| compound | symmetry | case | lab value | functional | remark | result |
|---|---|---|---|---|---|---|
| CaLa₃Cd₄Si₄ | C2/m, #12 | - | - | r²SCAN | - | density of states within about 0.4 eV of the Fermi energy 0.523 states/eV per atom; highest Γ-point phonon frequency of the simulation cell 312.6 cm⁻¹ |
| SrLa₂Se₄ | Fd3̄m, #227 | - | - | r²SCAN+D3(BJ) | - | direction-averaged optical dielectric constant 4.828; isotropically averaged refractive index n(λ → ∞) 2.197; signed birefringence (nε − nω) 0.000 |
| Pb₃ZnSTe₃ | Amm2, #38 | - | - | GGA-PBEsol | - | arithmetic mean of the Voigt and Reuss shear moduli 17.06 GPa; Hill-averaged Young's modulus 44.21 GPa; isotropic Poisson ratio (VRH) 0.296; polycrystalline longitudinal elastic wave velocity vl 2.820 km s⁻¹; polycrystalline transverse sound velocity 1.518 km s⁻¹ |
| Fe6AlGaSi4 | I4/mmm | - | - | AM05 | - | density of states within about 0.4 eV of the Fermi energy 0.638 states/eV per atom |
| BaPtN | P4₂/mmc, #131 | - | - | MACE-MPA-0 (machine-learned potential) | - | arithmetic mean of the Voigt and Reuss shear moduli 29.91 GPa; Hill-averaged Young's modulus 79.20 GPa; c11 165.8 GPa; c12 67.10 GPa; c13 40.47 GPa; c33 89.54 GPa |
| Y3H3I2ClBr3 | Cm | - | - | r²SCAN+D3(BJ) | - | min. optical phonon freq. at Γ (imag. as negative) 84.84 cm⁻¹ |
| ZrSe₂I₂ | C2/m, #12 | biaxially strained by +2% in the (001) plane | - | GW (G₀W₀@r²SCAN) | - | calculated energy gap 2.33 eV |
| SnSi3 | P-6m2 | - | - | GGA-PBEsol | - | density of states within about 0.2 eV of the Fermi energy 0.122 states/eV per atom |
| In₃Ga₃N₄Sb₂ | P3m1, #156 | - | - | r²SCAN | - | calculated energy gap 0.00 eV |
| magnesium aluminate spinel | - | biaxially strained by -0.8% in the (111) plane | - | HSE06 | - | calculated direct gap Eg,dir 7.312 eV |
| Y4S3O4 | Amm2 | - | - | optB88-vdW | doubtful: it includes the strain energy of another functional's geometry | heat of formation -3.22 eV/atom |
| Sc₂RuAl | Fm3̄m, #225 | constrained to the Sc₂RuCo lattice | - | HSE03+SOC | - | density of states within about 0.2 eV of the Fermi energy 0.443 states/eV per atom; average electron speed at the Fermi level 5.115 10⁵ m/s |
| Pt₅Au | P4/mmm, #123 | - | - | GGA-PBEsol | - | average volume per atom 15.3 Å³/atom |
| Ca₃Mg₂Al | P4/mmm, #123 | - | - | r²SCAN | - | ρλ product along [001] 15.40 10⁻¹⁶ Ω m² |
| Zn₅S₂Se₂Te | R3m, #160 | biaxially strained by -1.5% in the (101̄0) plane | - | r²SCAN+D3(BJ) | - | total energy per atom referenced to zero strain 3.896 meV atom⁻¹; avg. in-plane stress (+ = tension) -1.896 GPa |
| selenium (Se) | C2/m, #12 | - | Se (P21/c): volume 29.25 Å³/atom (150 K, diffraction) | r²SCAN+D4 | - | average volume per atom 29.3 Å³/atom |
| ThCr2Si2-type LaCo₂P₂ | I4/mmm, #139 | at a pressure of 4 GPa | LaCo2P2 (tetragonal layered ThCr2Si2-type, I4/mmm) at ambient pressure: a = 3.814, c = 11.041 Å (powder, diffraction) | r²SCAN | - | a-axis lattice constant 3.781 Å; cell length c 10.80 Å; D_calc 6.854 g cm⁻³; mean distance to the closest neighbouring atom 2.374 Å; shortest bond length from P to its first coordination sphere 2.189 Å; maximum first-shell P–neighbour separation r_max 2.189 Å |
| barium aluminum tantalate (Ba₂AlTaO₆) | Fm3̄m, #225 | at a pressure of 2 GPa | - | LDA | without LO-TO splitting | highest phonon wavenumber at q = 0 (without LO–TO splitting) 810 cm⁻¹ |
| ScLa | P-3m1 | - | - | PET-OMAD-S (machine-learned potential) | - | average volume per atom 28.6 Å³/atom |
| lanthanum vanadate (LaVO₄) | I4₁/a, #88 | at a pressure of 1.5 GPa | - | r²SCAN | - | min. optical phonon freq. at Γ (imag. as negative) 106.1 cm⁻¹; direction-averaged optical dielectric constant 4.515; isotropically averaged refractive index n(λ → ∞) 2.125; signed birefringence (nε − nω) -0.062 |
| KAgO₂ | C2/c, #15 | biaxially strained by +1.5% in the (001) plane | - | r²SCAN | - | calculated direct gap Eg,dir 1.849 eV |
| copper iron selenide (CuFeSe₂) | P4̄m2, #115 | - | - | r²SCAN-L | not the ground state | magnetization M 0.99 Bohr magnetons per atom |
| Nb₂VAu₂ | I4/mmm, #139 | - | - | PBEsol+DMFT | - | maximum dynamically screened moment of a d shell in the paramagnetic state 0.223 μB; largest instantaneous d-shell moment m_inst 1.814 μB; m*/m_band 1.166 |
| ZrCoZn | Imma, #74 | - | - | PET-OMat-S (machine-learned potential) | - | B0 126 GPa |